We ran r2SCAN meta-GGA on cubic cesium germanium trichloride in Pm-3m and found that its calculated E_g^dir is 1.02 eV.

We ran r2SCAN meta-GGA on rhombohedral MgZn2O3 in R3m and found that its calculated E_g^dir is 1.82 eV. Experiment gives MgZn2O3 (alloy, P63mc) a band gap of 3.99 eV (film, optical transmission).

When zinc-blende gallium antimonide is calculated with r2SCAN+rVV10, the calculated E_g^dir is 0.51 eV. Experiment gives it a band gap of 0.72 eV (cubic, 300 K).